DFT results

2H-WS2 [P63/mmc] | SevenNet-l3i5+D3(BJ) (machine-learned potential) | volume 17.5 Å³/atom; vs expt.: volume 17.68 Å³/atom (diffraction)
hexagonal MoSe4Zr [P-6m2] | GFN1-xTB (tight binding) (remark: doubtful: it relaxed to a cell whose proportions differ from the given one's by over 8%) | bulk modulus 46 GPa
trigonal Au2Ge2Te5 [P-3m1], on the lattice of Ge2Sb2Te5 | rVV10 | mean distance to the nearest neighbour 2.966 Å | mean distance from the Au site to its 6 nearest neighbours 2.981 Å
trigonal ordered W0.5Mo0.5N [P3m1], +1.5% shear strain between [1-100] and [11-20] | DFT (PBEsol) | density of states within about 0.4 eV of the Fermi level 0.383 states/eV per atom | energy relative to the unstrained cell 1.469 meV/atom | shear stress 3.149 GPa